Computed values

## Au2Pb3 (P63/mmc), +1% biaxial strain in the (0001) plane
PET-MAD-S 1.6 (machine-learned potential) results
volume: 27.6 Å³ per atom

## C12H30I4N2 (C2/m), at 6 GPa
DFT (PBEsol) results
volume: 8.4 Å³ per atom
measured: C12H30I4N2 (C2/m) at ambient pressure: volume = 11.72 Å³/atom (295 K, diffraction)

## Sr4SbNBr2 (P2_1/m)
PET-OMat-S (machine-learned potential) results
volume: 32.3 Å³ per atom

## Mg2PtPd3 (Cmmm), +0.75% biaxial strain in the (001) plane
DFT (r2SCAN) results
volume: 15.5 Å³ per atom

## Nb3Sb (Pm-3n), +2% uniaxial strain along [001]
TPSS results
volume: 18.7 Å³ per atom
measured: unstrained Nb3Sb (Pm-3n): volume = 18.24 Å³/atom (diffraction)

## C2Cl4N3P (Cmcm), at 4 GPa
rVV10 results
volume: 16.4 Å³ per atom

## AgPd2Zn (P4/mmm), started as P4/mmm
optB88-vdW results
volume: 15.6 Å³ per atom

## fluorine (F) (C2/m)
r²SCAN+D3(BJ) results
remark: doubtful
volume: 14.2 Å³ per atom

## Ge3Sn8C (P3m1)
DFT (r2SCAN) results
volume: 28.8 Å³ per atom

## MnFe8Ni3 (Pmmm), at 2.5 GPa
DFT (PBEsol) results
volume: 11.0 Å³ per atom

## GeSi12C (R3m), +1% biaxial strain in the (0001) plane
MACE-MPA-0 (machine-learned potential) results
volume: 19.6 Å³ per atom

## U2N2S (P-3m1)
MACE-MPA-0 (machine-learned potential) results
volume: 16.3 Å³ per atom